Computed values

| Compound | Symmetry | System | Functional | Remark | Calculated bandgap energy [eV] | observed |
|---|---|---|---|---|---|---|
| trigonal Cs3Bi2Br9 | - | - | r2SCAN0 | - | 4.14 | optical gap = 2.58 eV (layered vacancy-ordered triple perovskite, powder, 300 K, diffuse reflectance) |
| monoclinic GaTe | - | - | vdW-DF3-opt2 | - | 0.64 | band gap = 1.8 eV (0 K) |
| Pb2MnO4 | P-421c | - | revPBE+D3 | - | 1.43 | - |
| Fe2BP3O12 | P63/m | based on the r²SCAN + U crystal structure | CAM-B3LYP | - | 7.30 | - |
| M'-YTaO4 | P2/c | at the r²SCAN equilibrium geometry | HSE06 with spin-orbit coupling | - | 5.68 | band gap = 5.1 eV (powder, absorption edge and luminescence excitation) |
| beta-RuP4 | P-1 | at the r²SCAN equilibrium geometry | QSGW | - | 1.79 | band gap = 0.64 eV (h, triclinic, powder, 400 to 550 K, thermal gap, twice the resistivity activation energy, resistivity vs temperature) |
| TlHgCl3 | Pnma | - | HSE06, corrected for spin-orbit coupling | - | 4.04 | band gap = 2.74 eV (single crystal, 292 K, optical absorption edge) |
| Cs2Hg6S7 | P42nm | r2SCAN+rVV10 optimized structure | r2SCAN0 | - | 2.35 | band gap = 1.65 eV |
| chalcanthite (CuSO4·5H2O) | - | - | RPBE | it relaxed far from the starting structure | 0.66 | - |
| Na3AlF6 | P21/c | - | optB86b-vdW | - | 6.98 | - |
| orthorhombic FeTe2 | - | - | LDA | - | 0.00 | band gap = 0.92 eV (marcasite, polycrystal, thermal gap, from data above 600 K) |
| Cs2Hg3S4 | Ibam | - | HSE06, corrected for spin-orbit coupling | - | 2.80 | optical gap = 2.8 eV (roughly, at an unstated temperature) |
| La2S3 | Pnma | - | revPBE+D3 | - | 0.98 | La2S3 (phase not stated): band gap = 2.91 eV |
| tetragonal KN3 | I4/mcm | - | r2SCAN0 | - | 6.62 | - |
| Cs2HfF6 | P-3m1 | - | SCAN | - | 8.19 | - |
| chalcopyrite LiGaTe2 | I-42d | on the r2SCAN+rVV10 structure | G₀W₀@r2SCAN, plus r2SCAN's shift by spin-orbit coupling | - | 2.71 | band gap = 2.31 eV (chalcopyrite) |